First-principles data

In the lab, Cs2BaBr4 (phase not stated) shows a density of 4.4 g/cm³ (Eu-doped).
Q: What does r2SCAN+rVV10 give for Cs2BaBr4 [I-42d]?
A: The density is 4.47 g/cm³, the energy above competing phases is 29 meV/atom and the cohesive energy is 3.63 eV/atom.

Q: What does r2SCAN+U, with Eu²⁺ and U = 5 eV give for EuBe3Al2O7 [R3m]?
A: The band gap with the 4f electrons by r2SCAN+U is 3.36 eV.

Task: estimate the HSEsol result for ordered Mg0.8Cd0.2Te [I-4].
Answer: computed band gap 2.9 eV

Q: What does r2SCAN+U give for Ba2CoPtO6 [P-3m1]?
A: The net moment is 0.0 μB per atom.

Q: What does r2SCAN+rVV10 give for Bi2OCl2F2 [P-1]?
A: The net moment is 0.0 μB per atom.

Experimentally, Ag2ZnGeS4 (I-42m) has a band gap of 2.5 eV (tetragonal).
Task: estimate the DD-RSH-CAM with spin-orbit coupling result for Ag2ZnGeS4 [I-42m].
Answer: computed band gap 2.2 eV

Q: What does r2SCAN+U give for magnesium monoxide [I4_1md]?
A: The net moment is 0.0 μB per atom.

Experiment gives ScO(OH) (orthorhombic) a formation enthalpy of -1093.3 kJ/mol (298 K).
Task: estimate the r2SCAN0 result for β-scandium oxide hydroxide.
Answer: energy of formation -2.9 eV per atom

Task: estimate the r2SCAN+D4 result for GeAs [I4mm].
Answer: volume 20 Å³ per atom

Task: estimate the GGA-PBEsol result for Ag4NiO2F [C2/m].
Answer: largest atomic moment 0.44 μB, magnetisation 0.00 T, size of the spin polarisation at Fermi level 0.0 % and lead of parallel spins over the best other order -5 meV per magnetic atom

Task: estimate the r²SCAN result for CsBH4S4 [I-4].
Answer: net moment 0.0 μB per atom

Q: What does r²SCAN give for niobium trihydride [Fm-3m]?
A: The computed band gap is 0.0 eV.

As measured, Cs2Pd3S4 (C2/m) has a volume of 25.94 Å³/atom (diffraction).
Task: estimate the r²SCAN result for Cs2Pd3S4 [Fmmm].
Answer: volume 27 Å³ per atom

Task: estimate the r²SCAN result for Ta2Fe3Co [P6_3/mmc].
Answer: volume 13 Å³ per atom

Task: estimate the r²SCAN result for BaReO3Cl3 [P1].
Answer: net moment 0.0 μB per atom

Q: What does r²SCAN give for VCoB8 [Fdd2]?
A: The density is 4.37 g/cm³, the energy above competing phases is 113 meV/atom, the cohesive energy is 6.08 eV/atom and the states at Fermi level is 0.13 per eV per atom.